Crystal, Space group, System, Functional, Remark, Computed band gap [eV], measured
W₂Pd, No. 129, -, hybrid DFT (HSE06), -, 0.0, -
InAl₃As₂Sb₂ (11-20), No. 156, 4.2 Å film, hybrid DFT (HSE06), -, 2.3, -
CaTiN₂, No. 59, -, optB88-vdW, -, 0.8, -
ScNiSi₃ (100), No. 65, 3.8 Å film, DFT (PBEsol), -, 0.0, -
V₅Ir (100), No. 65, 8.5 Å film, hybrid DFT (HSE06), -, 0.0, -
ScHfSn (100), No. 129, 10.5 Å film, rev-vdW-DF2, -, 0.0, -
BaMgBi₂, No. 129, -, optPBE-vdW, -, 0.0, -
K₂MgH₃F (010), No. 71, 10.1 Å film, HISS, -, 3.7, -
Mn₈Co₃NiAl₄, No. 215, -, DFT (PBEsol), doubtful, 0.0, -
Co₂FeAl, No. 139, -, vdW-DF-cx, -, 0.0, -
Ru₃Pt₂Ni (010), No. 8, 5.4 Å film, DFT (PBEsol), doubtful, 0.0, -
MgRhSb (110), No. 216, 10.9 Å film, hybrid DFT (HSE06), -, 0.0, -
eta-AuSn₄, No. 68, -, hybrid DFT (HSE06), -, 0.0, -
RuSnPb, Ima2, -, DFT (PBEsol), -, 0.0, -
wurtz-stannite Ag₂CdGeS₄, -, -, CAM-B3LYP, -, 4.5, Ag2CdGeS4 (Pna21): band gap = 2.32 eV (UV/vis/NIR diffuse reflectance)
BaPdO₃ (100), No. 12, 4.9 Å film, hybrid DFT (HSE06), -, 2.9, -
Fe₈Al₂Si (001), No. 12, 10.6 Å film, hybrid DFT (HSE06), -, 0.0, -
RhCoZnSn, F-43m, "(110) surface, 8.6 Å film", HISS, -, 0.0, -
AgSbS, No. 62, -, rev-vdW-DF2, doubtful: the gap is so narrow that the bands may be crossed or inverted, 0.0, -
Sr2TiO3F2, P4/nmm, "(100) surface, 9.4 Å film", HSE12s, -, 4.6, "bulk Sr2TiO3F2 (P4/nmm): band gap = 3.36 eV (powder, 295 K, diffuse reflectance)"
ZrVSnSe₆, No. 8, "2D sheet, 2 layers", HSE06+D3(BJ), -, 0.0, -
Pd2P, Cmc21, -, HISS, -, 0.0, -
MnAl2Ge, Cmcm, -, HSE12, -, 0.0, -
1T-PdSe₂, No. 164, "2D sheet, 3 layers", r2SCAN+D3(BJ), -, 0.0, "PdSe2 (puckered pentagonal layered, Pbca): band gap = 0.59 eV (few layers, film, 15 layers, 300 K, optical absorption)"